formula & space group & case & lab value & method & remark & result \\
\hline
Sc2S3 & Fddd & - & band gap 2.8 eV & DFT (PBEsol) & - & computed widest gap near the Fermi level 0.821 eV; computed gap between filled and empty levels 0.821 eV \\
orthorhombic magnesium germanium nitride & No. 33 & substitutional Au impurity at the Mg site (AuMg), 1/8 substitution & MgGeN2 (Pna21): band gap 4.28 eV (film, optical transmittance) & r²SCAN+rVV10 & - & computed widest gap near the Fermi level 1.561 eV; computed gap between filled and empty levels 0.279 eV \\
HfCuTlS3 & No. 63 & substitutional Ta impurity at the Hf site (TaHf), 1/6 substitution & - & DFT (PBEsol) & - & computed widest gap near the Fermi level 0.419 eV; computed gap between filled and empty levels 0.000 eV \\
CdCN2 (cadmium cyanamide) & No. 166 & - & - & TM & - & computed widest gap near the Fermi level 2.327 eV; computed gap between filled and empty levels 2.327 eV \\
Sc4C3 & I-43d & In substituting for Sc, 1 in 16 & - & HSEsol & - & computed widest gap near the Fermi level 0.979 eV; computed gap between filled and empty levels 0.979 eV \\
ordered Mg0.75Zn0.25O & No. 8 & substitutional Na impurity at the Mg site (NaMg) (site 1 of 3), 1/12 substitution & - & DD-PBE0 & - & computed widest gap near the Fermi level 3.412 eV; computed gap between filled and empty levels 1.474 eV; net spin moment of the cell 1 μB; largest spin moment on one atom 0.433 μB \\
SnGaBaH & No. 156 & substitutional Sb impurity at the Sn site (SbSn), 1/9 substitution & - & DFT (r2SCAN) & - & computed widest gap near the Fermi level 0.403 eV; computed gap between filled and empty levels 0.000 eV \\
GaPSe3Te & No. 1 & substitutional Al impurity at the Ga site (AlGa), 1/6 substitution & - & DD-r²SCANH & - & computed widest gap near the Fermi level 1.899 eV; computed gap between filled and empty levels 1.899 eV \\
Li3PS4 & Pmn21 & Br substituting for S (site 2 of 3), 1 in 16 & - & evGW@r²SCAN & - & computed widest gap near the Fermi level 2.922 eV; computed gap between filled and empty levels 2.922 eV \\
In2CdGeAs4 & No. 121 & substitutional Pb impurity at the Ge site (PbGe), 1/4 substitution & - & hybrid DFT (HSE06) & - & computed widest gap near the Fermi level 0.219 eV; computed gap between filled and empty levels 0.219 eV \\
Si & P21/m & - & Si (Fd-3m): band gap 1.11 eV (300 K) & HISS & - & computed widest gap near the Fermi level 1.669 eV; computed gap between filled and empty levels 1.669 eV \\
Ruddlesden-Popper ZrBa2O4 & No. 139 & substitutional Au impurity at the Zr site (AuZr), 1/5 substitution & - & DD-r²SCANH & doubtful & computed widest gap near the Fermi level 2.645 eV \\
CuCo3Mg2O8 & No. 160 & - & - & HSE12s & - & computed widest gap near the Fermi level 2.459 eV; computed gap between filled and empty levels 1.891 eV; largest spin moment on one atom 1.077 μB \\
GaAl3P3Sb & P3m1 & neutral Ga vacancy, 32-atom cell & - & M05 & doubtful: the moment doesn't fit the electron count, so bands are partly filled on this k-mesh & computed widest gap near the Fermi level 0.510 eV; computed gap between filled and empty levels 0.000 eV; net spin moment of the cell 2 μB; largest spin moment on one atom 0.239 μB \\
cadmoselite (cadmium selenide) & - & substitutional Ga impurity at the Cd site (GaCd), 1/18 substitution & undoped CdSe (P63mc): band gap 1.8 eV (295 K) & DFT (PBEsol) & - & computed widest gap near the Fermi level 0.443 eV; computed gap between filled and empty levels 0.000 eV \\
AlCdSbSe & No. 160 & substitutional Ga impurity at the Al site (GaAl), 12.5% Ga doping & - & DFT (r2SCAN) & - & computed widest gap near the Fermi level 0.876 eV; computed gap between filled and empty levels 0.876 eV \\
Ge2S3Se & Cm & - & - & r²SCAN+D3(BJ) & - & computed widest gap near the Fermi level 1.913 eV; computed gap between filled and empty levels 1.913 eV \\
stannite-type silver zinc tin sulfide & - & - & - & hybrid DFT (HSE06) & - & computed widest gap near the Fermi level 1.452 eV; computed gap between filled and empty levels 1.452 eV \\
Rb2CaCdF6 & Fm-3m & neutral Ca interstitial, 40-atom cell & - & DFT (LDA) & - & computed widest gap near the Fermi level 4.453 eV; computed gap between filled and empty levels 0.116 eV \\
Ga2Te5 & I4/m & - & Ga2Te5 (I4/m): smallest direct gap 1.36 eV (film, optical absorption corrected for scattering) & hybrid DFT (HSE06) & - & computed widest gap near the Fermi level 1.613 eV; computed gap between filled and empty levels 1.613 eV \\
ordered HfS0.6Se1.4 & No. 156 & - & - & PBE0-1/3 & - & computed widest gap near the Fermi level 2.286 eV; computed gap between filled and empty levels 2.286 eV \\
stannite Cu2CdSnSe4 & I-42m & Na substituting for Cu, 1 in 8 & undoped Cu2CdSnSe4 (tetragonal, I-42m): band gap 0.96 eV & r²SCANh & doubtful & computed widest gap near the Fermi level 0.605 eV \\
HgZn2S3 & R3 & - & - & N12-SX & - & computed widest gap near the Fermi level 2.122 eV; computed gap between filled and empty levels 2.122 eV \\
cubic CaSiO3 perovskite & Pm-3m & - & - & DD-PBE0 & - & computed widest gap near the Fermi level 6.961 eV; computed gap between filled and empty levels 6.961 eV \\